DFT results

Rh2CuAl3 [Cmmm, No. 65] was studied in r2SCAN+rVV10, where its average DOS within approximately ±0.2 eV of the Fermi level equals 0.393 states/eV per atom.
BaSrMgP2 [Cmc21] was studied in mBEEF (remark: doubtful: it includes the strain energy of another functional's geometry), where its ΔHf equals -1.2 eV per atom.
Within DFT-r2SCAN, ZrNiSi4 [R-3m, No. 166] is found to have a phonon-limited in-plane resistivity ρab at 300 K of 38.79 μΩ-cm, a phonon-limited resistivity along the c axis at 300 K of 16.14 μΩ-cm, an electron-phonon coupling parameter of 0.246 and a conduction-electron mean free path at 300 K of 10.45 nm.
Within SOGGA11, zinc-blende BeSe [F-43m] (at 20 GPa) is found to have a one-third of the trace of the high-frequency dielectric tensor of 6.604, a static refractive index n(0) averaged over directions of 2.570 and an optical anisotropy Δn (ne − no) of 0.000. In experiments on BeSe (F-43m) at ambient pressure, the electronic permittivity is 6.1.
CsSnF2Br [Cm, No. 8] (ε_[010] = +1.5%, uniaxial) was studied in DFT-PBEsol, where its average volume per atom equals 30 Å³/atom.
ordered Sn0.5Ge0.25Si0.25 [P3m1, No. 156] was studied in DFT-HSE06 (remark: without LO-TO splitting), where its ω_max(Γ) equals 436 cm⁻¹.
ZrTiPd2Si2 [P-4m2, No. 115] was studied in DFT-HSE06, where its unit-cell edge length a equals 4.202 Å, its unit cell dimension c equals 5.948 Å, its density equals 6.452 g cm⁻³, its mean nearest-neighbour distance equals 2.560 Å and its mean interatomic distance between palladium and its 8 nearest neighbouring atoms equals 2.575 Å.
Within DFT-HSE06, BaAgAuSiSe4 [C2] is found to have an average volume per atom of 27 Å³/atom.
YScPd2 [Fm-3m, No. 225] (keeping the YScCu2 lattice) was studied in DFT-r2SCAN, where its minimum optical phonon frequency ω_min at the Γ point (imaginary modes negative) equals 79.16 cm⁻¹, its electron-phonon coupling parameter equals 0.364 and its conduction-electron mean free path at 300 K equals 7.756 nm.
Within MACE-MPA-0 (machine-learned potential), MnFe2Pt [R-3m, No. 166] (keeping the MnFe2Ni lattice) (remark: without LO-TO splitting) is found to have an ω_max(Γ) of 261 cm⁻¹.
Ba2ZrTiO6 [Fm-3m, No. 225] was studied in r2SCAN+D3(BJ)-ATM, where its average volume per atom equals 14 Å³/atom.
Within r2SCAN-L, MoNiSn [P63/mmc, No. 194] (keeping the NbNiSn lattice) is found to have a calculated energy band gap of 0.0 eV.
Within r2SCAN+rVV10, V5Cr [P4/mmm, No. 123] is found to have an average DOS within approximately ±0.2 eV of the Fermi level of 1.451 states/eV per atom.
Within DFT-HSE06, ScAl5N6 [P-4m2, No. 115] (ε_biax = -0.8% in the (110) plane) is found to have a calculated minimum direct band gap of 3.967 eV.
ScAu2Sb [P4/mmm] was studied in DFT-PBEsol, where its ΔHf equals -0.5 eV per atom.
Within DFT-PBEsol, Sr3TaN3 [Cmcm, No. 63] (keeping the Ca3TaN3 lattice) (remark: doubtful) is found to have a static dielectric constant of 15.
NbZr4TiN6 [P4mm, No. 99] was studied in DFT-r2SCAN, where its average volume per atom equals 11 Å³/atom.
VZr2Se6 [P-31m, No. 162] was studied in PET-OMat-S (machine-learned potential) (remark: doubtful: it includes the strain energy of another functional's geometry), where its ΔHf equals -1.1 eV per atom.
CH4 [I-43m, No. 217] (at p = 0.5 GPa) was studied in DD-r2SCANH, where its calculated minimum direct band gap equals 12.72 eV.
Within optB88-vdW, HfSnSe3Te [P3m1, No. 156] is found to have a compression modulus of 31 GPa.
SrPt2Zn3 [P6/mmm, No. 191] was studied in r2SCAN+D3(BJ), where its average DOS within approximately ±0.2 eV of the Fermi level equals 0.329 states/eV per atom.
Ca2LaTaO6 [R-3, No. 148] (under biaxial strain of +1.6% in the (0001) plane, other dimensions fixed) was studied in DFT-HSE06, where its calculated energy band gap equals 4.9 eV.
AuPdIn2 [Pm, No. 6] was studied in r2SCAN+SOC (remark: doubtful), where its mean Fermi velocity ⟨vF⟩ equals 7.945 10⁵ m/s.
Within DFT-PBEsol, CaMgTe2 [R-3m, No. 166] is found to have a harmonic average of the effective mass of holes over crystal directions of 0.321 mₑ, an arithmetic mean of the Voigt and Reuss shear moduli of 26.66 GPa, a Young's modulus (Voigt–Reuss–Hill average) of 66.84 GPa, an elastic stiffness coefficient c11 of 78.54 GPa and an elastic stiffness coefficient c12 of 26.58 GPa.